Calculated properties

We ran MN15-L on La4S2TeSeH4 [C2/m] and found that its theoretical band gap is 2.3 eV. When MgAg2SnSe4 [P-42m] (ε_[001] = +3%, uniaxial) is calculated with MGGAC, the theoretical band gap is 0.9 eV. We ran GW (G0W0@r2SCAN) on lithium potassium tungstate (KLiWO4) [I-4] and found that its theoretical band gap is 7.5 eV. We ran HISS+SOC on Mg4SnSe2Te3 [R3m] ((0001) plane strained biaxially by -1%) and found that its theoretical band gap is 0.4 eV. When BaHgGa2Al [I-4m2] (in the BaZnGa2Al lattice) is calculated with LDA, the theoretical band gap is 0.0 eV. We ran GLLB-SC on CuZn2GaTe4 [I-42m] ((100) plane strained biaxially by +0.8%) and found that its theoretical band gap is 1.3 eV. We ran rev-vdW-DF2 on ordered Cs0.25Rb0.75I2 [Cm] and found that its theoretical band gap is 1.2 eV. We ran rev-vdW-DF2 on MgLiCuSnS4 [I-4] ((001) plane strained biaxially by +3%) and found that its theoretical band gap is 0.5 eV. We ran HSE12 on InGaBP3 [P63mc] and found that its theoretical band gap is 0.9 eV. We ran PBEsol on MgBeGe2As4 [I-4] (in the MgBeSi2As4 lattice) and found that its theoretical band gap is 0.6 eV. We ran HISS on AgFeSe2 [I-42d] (on the lattice of AgFeS2) and found that its theoretical band gap is 2.0 eV. In experiments on unstrained AgFeSe2 (chalcopyrite, I-42d), the band gap is 0.23 eV. When TiNbAl [P63/mmc] is calculated with HSEsol, the theoretical band gap is 0.0 eV. When SrCaMgAsSb [Cmc21] is calculated with DD-r2SCANH, the theoretical band gap is 1.9 eV. We ran HSE06 on Ba2SrSi6 [R-3] and found that its theoretical band gap is 0.0 eV. When CaZnAg4 [F-43m] is calculated with WC, the theoretical band gap is 0.0 eV. When Lu2Al2GaN5 [R-3m] is calculated with HSE06, the theoretical band gap is 2.2 eV. We ran HSE06 on zinc-blende CdS [F-43m] (-0.75% uniaxial strain along [111]) and found that its theoretical band gap is 2.1 eV. In the lab, unstrained CdS (sphalerite, F-43m) shows a band gap of 2.42 eV (298 K). We ran PBEsol+D3 on RbSbTe2 [R3m] and found that its theoretical band gap is 0.6 eV. We ran HSE06 on cubic Laves phase LaIr2 and found that its theoretical band gap is 0.0 eV. In the lab, it shows a band gap of 0 eV (a metal, no gap). When yttrium orthovanadate (YVO4) [P4/nbm] is calculated with SCAN, the theoretical band gap is 2.6 eV. Experiment gives YVO4 (zircon, I41/amd) a band gap of 3.8 eV (single crystal, optical absorption and reflectance). We ran HSE06 on Ag2CdSiS4 [Pmn21] (+1.6% biaxial strain in the (010) plane, other dimensions held) and found that its theoretical band gap is 2.1 eV. Measurements on unstrained Ag2CdSiS4 (Pmn21) find a band gap of 2.56 eV (powder, diffuse reflectance). When Mg4TaO5 [I4/m] is calculated with TASK, the theoretical band gap is 0.0 eV. When Y2ScCu3O6 [C2/m] is calculated with DD-r2SCANH, the theoretical band gap is 4.3 eV. We ran r2SCAN+rVV10 on BSe [R-3m] and found that its theoretical band gap is 2.0 eV. We ran PBE0 on MgHg3S4 [P-4m2] and found that its theoretical band gap is 1.8 eV. We ran LDA on PdAu2Sn4 [R-3m] (ε_[0001] = +2%, uniaxial) and found that its theoretical band gap is 0.0 eV. We ran HSE06 on Zn2Ge2P2SbAs [P1] ((001) plane strained biaxially by +0.8%) and found that its theoretical band gap is 1.1 eV. We ran PBEsol on BaSr4N2S2 [C2/m] and found that its theoretical band gap is 0.8 eV. When LuBiV2O8 [I-4m2] is calculated with HSE06, the theoretical band gap is 3.9 eV. We ran HSE06 on ordered Ba0.25Ca0.75S [Cmmm] (applied [001]–[100] shear of +3%) and found that its theoretical band gap is 3.2 eV. When MgHg2S3 [Cc] (ε_[010] = +1.2%, uniaxial) is calculated with HSE06, the theoretical band gap is 1.6 eV. When P2OSeS [P1] (on the lattice of As2OSeS) is calculated with HSE06 (remark: doubtful: two programs disagree under PBEsol), the theoretical band gap is 2.3 eV.